compound & symmetry & case & method & remark & result & observed \\
\hline
ThCr2Si2-type GdIr$_2$Si$_2$ & - & (001) biaxial strain, ε$_∥$ = +2%, ε$_⊥$ = 0 & LDA+U & - & magnetization M 0.00 μ_B/atom & - \\
NbZn$_2$Ag & #123 & - & DFT (PBEsol) & - & elastic modulus C$_{13}$ 113.7 GPa; elastic modulus C$_{33}$ 164.9 GPa; elastic modulus C$_{44}$ 88.02 GPa; orientationally averaged unscreened plasma frequency 5.707 eV; free-carrier plasma energy in the ab plane 6.221 eV; intraband plasma frequency ω$_p$ (E ∥ c) 4.505 eV & - \\
TiMo$_2$RuN$_4$ & #164 & - & HSE06 hybrid DFT & - & computed E$_{gap}$ 0.00 eV & - \\
In$_2$AlAs$_3$ & #44 & at the lattice parameters of In$_2$AlP$_3$ & r2SCAN meta-GGA & - & nearest-neighbor distance averaged over all atoms 2.434 Å; mean distance between the arsenic site and the 4 closest atoms 2.495 Å & - \\
SrPt$_3$Si$_2$ & #191 & at the lattice parameters of SrPt$_3$Ga$_2$ & HSEsol+SOC & - & near-Fermi-level density of states (DOS, window half-width ≈ 0.2 eV) 0.371 states/eV per atom & - \\
LaBiO$_2$Se & #11 & - & r²SCAN+D3(BJ) & doubtful: it includes the strain energy of another functional's geometry & E$_{form}$ -2.22 eV per atom & - \\
Ni$_3$InAl$_2$ & #123 & - & DFT (PBEsol) & - & electrical resistivity at 300 K 6.6 micro-ohm cm & - \\
Hf5S2Se6Te2 & P3m1 & - & rVV10 & - & lattice constant a 3.805 Å; c-axis lattice parameter 31.34 Å; D$_{calc}$ 7.121 g/cm3; nearest-neighbor distance averaged over all atoms 2.697 Å & - \\
ordered Si$_{0.5}$Ge$_{0.125}$Sn$_{0.375}$ & #25 & - & r2SCAN meta-GGA & - & lattice constant a 4.170 Å; b 8.250 Å; c-axis lattice parameter 5.930 Å; D$_{calc}$ 4.405 g/cm3; nearest-neighbor distance averaged over all atoms 2.490 Å; smallest first-neighbour distance of germanium 2.468 Å & - \\
Mg$_5$S$_3$SeTe & #160 & - & DFT (PBEsol) & - & electron effective mass m* 0.22 m0 & - \\
Cd$_5$ZnSSe$_5$ & #146 & biaxially strained by -1% in the (0001) plane & PBEsol+D3 & - & computed min. direct gap 0.818 eV & - \\
Sc$_2$PC & #166 & - & DFT (PBEsol) & - & near-Fermi-level density of states (DOS, window half-width ≈ 0.2 eV) 0.294 states/eV per atom; mean Fermi velocity ⟨v$_F$⟩ 6.478 10⁵ m/s; G$_{VRH}$ 62.79 GPa; Young's modulus E in the Hill approximation 161.4 GPa; elastic modulus C$_{11}$ 204.5 GPa; elastic modulus C$_{12}$ 88.90 GPa & - \\
MgGeO$_3$ ilmenite & - & biaxially strained by -3% in the (10$\bar{1}$0) plane & MACE-MPA-0+D3(BJ) (machine-learned potential) & - & lowest q = 0 optical phonon frequency ν$_{opt}$ (minus sign if imaginary) 196.6 cm-1 & - \\
RuNiCuAl$_3$ & #99 & - & DFT (PBEsol) & - & compression modulus 168 GPa & - \\
WPdNi4 & F-43m & - & optB88-vdW & - & near-Fermi-level density of states (DOS, window half-width ≈ 0.2 eV) 0.844 states/eV per atom & - \\
CsKRb$_2$Li$_4$Te$_4$ & #107 & (001) biaxial strain, ε$_∥$ = +1.5%, ε$_⊥$ = 0 & PET-OMat-S (machine-learned potential) & - & strain energy per atom 1.887 meV/atom; half-trace of the in-plane stress tensor (compression negative) 0.593 GPa & - \\
MoNi2 & Fd-3m & - & OFR2 & - & near-Fermi-level density of states (DOS, window half-width ≈ 0.2 eV) 1.254 states/eV per atom & - \\
CrS & #194 & - & DFT (PBEsol) & not the ground state & D$_{calc}$ 5.219 g/cm3; nearest-neighbor distance averaged over all atoms 2.374 Å; lattice constant a 3.352 Å; c-axis lattice parameter 5.498 Å; mean distance between the chromium site and the 6 closest atoms 2.374 Å & density 4.85 g/cm³ (hexagonal), a = 3.46, c = 5.76 Å (NiAs type, composition may deviate from nominal) \\
LaNiIn$_3$ & #119 & - & HSE06 hybrid DFT & without LO-TO splitting & maximum zone-center phonon frequency (no LO-TO splitting) 190 cm-1 & - \\
defect chalcopyrite CdGa2S4 & I-4 & - & DFT (PBEsol) & doubtful & electron effective mass m* 0.21 m0 & electron mass 0.21 m_e (single crystal, along c, 10 K, analysis of measured exciton spectra) \\
LaSc2LuO6 & P3m1 & on the lattice of LaY2LuO6 & r²SCAN+D3(BJ) & - & static dielectric constant 36.0 & - \\
Zn$_3$BiI$_3$ & #6 & - & PBEsol+U & - & electron effective mass m* 0.07 m0 & - \\
HgZn$_3$S$_2$Se$_2$ & #6 & +3% uniaxial strain parallel to [100] & HSE06 hybrid DFT & - & lattice constant a 6.774 Å; b 3.975 Å; c-axis lattice parameter 6.923 Å; D$_{calc}$ 5.512 g/cm3; nearest-neighbor distance averaged over all atoms 2.418 Å; smallest first-neighbour distance of zinc 2.347 Å & - \\
CsH2I & Pmmn & - & RPA@r²SCAN & - & E$_{form}$ -0.94 eV per atom & - \\